With HSE06, we obtain for SnPb2S2Te (P-3m1, No. 164) (+2.4% uniaxial strain parallel to [0001]) a calculated band gap of 0.41 eV.
With HSE06, we obtain for MoZrS3Te (P3m1, No. 156) a calculated band gap of 0.00 eV.
Calculations on ordered Mg0.4Hg0.6Se0.6Te0.4 (R3m, No. 160) with N12 yield a calculated band gap of 0.00 eV.
With TASK, we obtain for Ir3PtGe2Si2 (Amm2, No. 38) a calculated band gap of 0.00 eV.
Calculations on Cs2TiBr4Cl2 (I4/mmm) (on the lattice of Rb2TiBr4Cl2) with HSE06 yield a calculated band gap of 2.59 eV.
Calculations on ordered HgSe0.75Te0.25 (P3m1, No. 156) with HSE06 yield a calculated band gap of 0.00 eV.
With HSE06, we obtain for ordered In0.6Al0.4P0.8Sb0.2 (R3m, No. 160) a calculated band gap of 1.09 eV.
With HSE06, we obtain for ordered Sr0.5Ca0.5Y2Ag2Au (Imm2, No. 44) a calculated band gap of 0.00 eV.
With HISS, we obtain for the Ba-Mg-Au compound BaMgAu (P4/nmm, No. 129) (remark: doubtful: it relaxed to a cell whose proportions differ from the given one's by over 8%) a calculated band gap of 0.00 eV.
With LDA, we obtain for the Y-Zn-Hg-In compound Y3ZnHgIn (I4/mmm, No. 139) a calculated band gap of 0.00 eV.
Calculations on dolomite-type BaB2TiO6 with r2SCAN yield a calculated band gap of 2.91 eV.
Measurements on HfS2 (1T layered, P-3m1) find a band gap of 2.0 eV. Calculations on HfS2 (R-3m) with LDA (VWN) yield a calculated band gap of 0.80 eV.
With HISS, we obtain for Rb2GeCl2Br4 (C2/m) a calculated band gap of 2.43 eV.
Calculations on ScSbS2F2 (Pmn2_1, No. 31) with DD-r²SCANH yield a calculated band gap of 4.08 eV.
With CAM-B3LYP, we obtain for Li4Cs2Br5Cl (I-42m, No. 121) ([100], [001] shear strain component = +1.2%) a calculated band gap of 8.86 eV.
Calculations on CsNdS2 (P63/mmc) (+1.5% biaxial strain in the (0001) plane) with HSE06 yield a calculated band gap of 3.13 eV.
With DD-r²SCANH, we obtain for the potassium thallium iodide KTlI2 (R3m, No. 160) a calculated band gap of 4.67 eV.
With PBEsol+DMFT, we obtain for TiSnS2Te2 (P3m1) (on the lattice of ZrSnS2Te2) a calculated band gap of 0.00 eV.
With HSE06, we obtain for WRh2Cu (Fmmm) a calculated band gap of 0.00 eV.
In experiments on PbTe (cubic, Fm-3m), the band gap is 0.31 eV (298 K). Calculations on PbTe (P63/mmc) with HSE06 yield a calculated band gap of 0.40 eV.
Calculations on the V-Mo-Cr compound V2MoCr (Fm-3m, No. 225) (ε = +1.5% along [110], all other strain components zero) with HISS yield a calculated band gap of 0.00 eV.
With PBEsol, we obtain for the lithium strontium selenide Li2SrSe2 (P-3m1, No. 164) a calculated band gap of 2.82 eV.
With HSE03, we obtain for ZnPb3SSe3 (Amm2, No. 38) a calculated band gap of 0.87 eV.
Calculations on the Mg-Pd-In-Sn compound MgPdInSn (P3m1, No. 156) with SOGGA yield a calculated band gap of 0.00 eV.